In the lab, IrO2 (tetragonal, P42/mnm) at ambient pressure shows a = 4.498, c = 3.154 Å and a density of 11.66 g/cm³. PBEsol gives IrO2 [P42/mnm] (at 6 GPa) a lattice constant a of 4.448 Å, a lattice constant c of 3.155 Å, a density of 11.93 g/cm³, a mean distance to the nearest neighbour of 1.945 Å, a shortest distance from O to its first shell of neighbours of 1.945 Å and a longest distance from O to its first shell of neighbours of 1.982 Å.
Measurements on OsO2 (rutile, P42/mnm) at ambient pressure find a density of 11.4 g/cm³. Measurements on OsO2 (tetragonal, P42/mnm) at ambient pressure find a = 4.51, c = 3.19 Å. PBEsol gives OsO2 [P42/mnm] (at 7.5 GPa) a lattice constant a of 4.427 Å, a lattice constant c of 3.182 Å, a density of 11.84 g/cm³, a mean distance to the nearest neighbour of 1.936 Å, a shortest distance from Os to its first shell of neighbours of 1.936 Å and a longest distance from Os to its first shell of neighbours of 1.989 Å.
Experiment gives CaP2Zn2 (P-3m1) a = 4.038, c = 6.836 Å (CaAl2Si2 type, X-ray diffraction). PBEsol predicts that CaP₂Zn₂ [P3̄m1, no. 164] has a lattice constant a of 3.986 Å, a lattice constant c of 6.735 Å, a density of 4.172 g/cm³, a mean distance to the nearest neighbour of 2.506 Å, a shortest distance from Ca to its first shell of neighbours of 2.899 Å and a longest distance from Ca to its first shell of neighbours of 2.899 Å.
Experiment gives unstrained TeZn (P63mc) a = 4.27, c = 6.99 Å (diffraction). Experiment gives unstrained TeZn (cubic, F-43m) a density of 5.51 g/cm³ (298 K). PBEsol gives wurtzite TeZn [P6₃mc, no. 186] (-1.2% biaxial strain in the (0001) plane) a lattice constant a of 4.229 Å, a lattice constant c of 7.094 Å, a density of 5.833 g/cm³, a mean distance to the nearest neighbour of 2.609 Å, a shortest distance from Te to its first shell of neighbours of 2.609 Å and a longest distance from Te to its first shell of neighbours of 2.626 Å.
In the lab, PbSe (cubic, Fm-3m) at ambient pressure shows a = 6.122 Å. In the lab, PbSe (rock-salt, Fm-3m) at ambient pressure shows a density of 8.27 g/cm³. PBEsol predicts that rock-salt PbSe [Fm3̄m, no. 225] (at 6 GPa) has a lattice constant a of 5.916 Å, a density of 9.179 g/cm³, a mean distance to the nearest neighbour of 2.958 Å, a shortest distance from Se to its first shell of neighbours of 2.958 Å, a longest distance from Se to its first shell of neighbours of 2.958 Å and a change in volume of -8.930 %.
r²SCAN predicts that InN₄ScY₂ [P4mm, no. 99] has a lattice constant a of 3.379 Å, a lattice constant c of 9.437 Å, a density of 6.068 g/cm³ and a mean distance to the nearest neighbour of 2.287 Å.
When unstrained SZn (sphalerite, F-43m) is measured, the density is 4.09 g/cm³. When unstrained SZn (β (zincblende), F-43m) is measured, a = 5.436 Å. PBEsol predicts that cubic SZn (+1.5% uniaxial strain along [111]) has a lattice constant a of 5.368 Å, a density of 4.184 g/cm³, a mean distance to the nearest neighbour of 2.322 Å, a shortest distance from Zn to its first shell of neighbours of 2.322 Å and a longest distance from Zn to its first shell of neighbours of 2.332 Å.
In experiments on AlCu (body-centered orthorhombic), the density is 5.13 g/cm³. PBEsol gives AlCu [P6₃/mmc, no. 194] a lattice constant a of 2.748 Å, a lattice constant c of 8.079 Å, a density of 5.692 g/cm³ and a mean distance to the nearest neighbour of 2.568 Å.
Measurements on CaS (Fm-3m) find a = 5.695 Å (powder, 298 K) and a density of 2.58 g/cm³ (oldhamite, cubic). PBEsol predicts that B1 CaS has a lattice constant a of 5.642 Å, a density of 2.668 g/cm³ and a mean distance to the nearest neighbour of 2.821 Å.
When LaTe (Fm-3m) at ambient pressure is measured, a = 6.436 Å (diffraction). When LaTe (cubic, Fm-3m) at ambient pressure is measured, the density is 6.68 g/cm³ (theoretical density). PBEsol gives rock-salt LaTe [Fm-3m] (at 4.5 GPa) a lattice constant a of 6.258 Å, a density of 7.224 g/cm³, a mean distance to the nearest neighbour of 3.129 Å, a shortest distance from Te to its first shell of neighbours of 3.129 Å, a longest distance from Te to its first shell of neighbours of 3.129 Å and a change in volume of -6.125 %.
Experimentally, AgAlO2 (2H, P63/mmc) at ambient pressure has a = 2.896, c = 12.219 Å (single crystal, X-ray diffraction). PBEsol predicts that 2H delafossite AgAlO₂ (at 8 GPa) has a lattice constant a of 2.834 Å, a lattice constant c of 12.06 Å, a density of 6.604 g/cm³, a mean distance to the nearest neighbour of 1.936 Å, a shortest distance from O to its first shell of neighbours of 1.895 Å and a longest distance from O to its first shell of neighbours of 2.060 Å.
In experiments on As2BaNi2 (I4/mmm), a = 4.142 Å. PBEsol gives tetragonal As₂BaNi₂ [I4/mmm, no. 139] a lattice constant a of 4.067 Å, a lattice constant c of 11.67 Å, a density of 6.960 g/cm³ and a mean distance to the nearest neighbour of 2.542 Å.
As measured, LaS (cubic, Fm-3m) at ambient pressure has a = 5.854 Å and a density of 5.75 g/cm³. PBEsol predicts that NaCl-type LaS (at 1 GPa) has a lattice constant a of 5.785 Å, a density of 5.867 g/cm³, a mean distance to the nearest neighbour of 2.892 Å, a shortest distance from La to its first shell of neighbours of 2.892 Å, a longest distance from La to its first shell of neighbours of 2.892 Å and a change in volume of -1.062 %.
In experiments on unstrained Li2Te (cF12, Fm-3m), a = 6.51 Å. In experiments on unstrained Li2Te (fluorite, Fm-3m), the density is 3.39 g/cm³ (X-ray). PBEsol gives antifluorite Li₂Te (+1.2% uniaxial strain along [111]) a lattice constant a of 6.464 Å, a density of 3.480 g/cm³, a mean distance to the nearest neighbour of 2.794 Å, a shortest distance from Li to its first shell of neighbours of 2.794 Å, a longest distance from Li to its first shell of neighbours of 2.816 Å and a mean transverse strain of -0.222 %.
In experiments on CuZn (Pm-3m), a = 2.951 Å (CsCl type (B2)) and the density is 8.32 g/cm³ (zhanghengite, calculated from X-ray cell). PBEsol gives beta′-CuZn a lattice constant a of 2.908 Å, a density of 8.701 g/cm³, a mean distance to the nearest neighbour of 2.519 Å, a shortest distance from Cu to its first shell of neighbours of 2.519 Å and a longest distance from Cu to its first shell of neighbours of 2.519 Å.
PBEsol predicts that BInN₂ [P4̄m2, no. 115] (+0.5% biaxial strain in the (001) plane) has a lattice constant a of 2.931 Å, a lattice constant c of 4.628 Å, a density of 6.418 g/cm³, a mean distance to the nearest neighbour of 1.779 Å, a shortest distance from B to its first shell of neighbours of 1.669 Å and a longest distance from B to its first shell of neighbours of 1.669 Å.